Simulation summary

CrInO2 (R-3m, No. 166) by DFT-r2SCAN → magnetization M 0.7 μB per atom
ZrCo2As2 (I4/mmm) by DFT-r2SCAN → magnetization M 0.3 μB per atom
BaSrIrNiO6 (F-43m) by DFT (LDA) (remark: doubtful: the cell isn't fully relaxed) → magnetization M 0.0 μB per atom
ZrGd3O (P-4m2, No. 115) by PBEsol+U → magnetization M 0.0 μB per atom
CoSnF6 (R-3) by DFT (LDA) (remark: doubtful: it relaxed to a cell whose proportions differ from the given one's by over 8%) → magnetization M 0.4 μB per atom
VGaNaO4 (I-4, No. 82) by OFR2 → magnetization M 0.1 μB per atom
Sr2IrRuFe2Pb4 (C222) by DFT-PBEsol → magnetization M 0.5 μB per atom
TiMo2S3Se3 (R3, No. 146), in the Zr2TiS3Se3 lattice by DFT (LDA) → magnetization M 0.0 μB per atom
BiEr2Te (R-3m, No. 166) by DFT-r2SCAN (remark: doubtful: the cell isn't fully relaxed) → magnetization M 1.3 μB per atom
Ni3Au (Pm-3m, No. 221) by DFT-HSE06 → magnetization M 0.6 μB per atom; vs experiment: Ni0.75Au0.25 (alloy, Fm-3m): saturation moment per atom = 0.32 μB (quenched solid solution, from saturation magnetisation extrapolated to 0 K)
AuMnSc2C (P4/mmm, No. 123), under an applied pressure of 2 GPa by optPBE-vdW (remark: not the ground state) → magnetization M 0.3 μB per atom
1T-vanadium diselenide, +1.6% equibiaxial strain in (0001) by r2SCAN+D3(BJ)+SOC → magnetization M 0.4 μB per atom
VNi2AgS4 (P-42m, No. 111), +2.4% strain along [110], no Poisson relaxation by DFT-r2SCAN → magnetization M 0.2 μB per atom
Y2RuCo3 (R-3m) by PBEsol+SOC → magnetization M 0.5 μB per atom
NiPd2Zn (Fm-3m) by HISS → magnetization M 0.2 μB per atom
FeRhCoSi (F-43m), -1% uniaxial strain along [001] by SCAN+rVV10 → magnetization M 1.4 μB per atom
InVF3 (Pm-3m, No. 221), -2% equibiaxial strain in (111) by PBEsol+U → magnetization M 0.0 μB per atom
MnCo2Ge (Fm-3m), +1.6% uniaxial strain along [111], other dimensions held by WC → magnetization M 1.3 μB per atom; vs experiment: unstrained MnCo2Ge (Fm-3m): saturation moment per atom = 1.28 μB
PdNi3 (I4/mmm, No. 139) by SCAN → magnetization M 0.7 μB per atom; vs experiment: Ni0.75Pd0.25 (alloy, Fm-3m): saturation moment per atom = 0.59 μB
Gd3RbTl2S6 (C2/m) by B1WC → magnetization M 1.8 μB per atom
CoK2F2Br2 (C2/m, No. 12) by HISS → magnetization M 0.4 μB per atom
Ga2FeO4 (P-3m1, No. 164) by TASK → magnetization M 0.6 μB per atom
Ni4N (Pm-3m) by DFT (LDA) → magnetization M 0.2 μB per atom
CoCs2ClF5 (I4mm, No. 107) by DFT-HSE06 → magnetization M 0.1 μB per atom
chromium dioxide (Fm-3m, No. 225), in the WO2 lattice by DFT-r2SCAN → magnetization M 0.7 μB per atom; vs experiment: unstrained CrO2 (P42/mnm): saturation moment per atom = 0.653 μB (powder)
MnTiBaP2O (Pmmm, No. 47) by BEEF-vdW → magnetization M 0.5 μB per atom
MoNaCl6 (R-3, No. 148) by DFT-r2SCAN → magnetization M 0.1 μB per atom
ScMnAu4 (P4/mmm) by TPSS → magnetization M 0.7 μB per atom
Fe3Ni2 (C2/m) by DFT-HSE06 → magnetization M 2.1 μB per atom; vs experiment: Fe0.6Ni0.4 (alloy, Fm-3m): saturation moment per atom = 1.78 μB (magnetisation)
InFeBa2O6 (Fm-3m, No. 225) by PBEsol+U (remark: not the ground state) → magnetization M 0.3 μB per atom
GaPrSe2 (Pm, No. 6) by HSE12s → magnetization M 0.5 μB per atom
Al3Fe2Mn (P4/mmm, No. 123), under an applied pressure of 12 GPa by rev-vdW-DF2 → magnetization M 0.5 μB per atom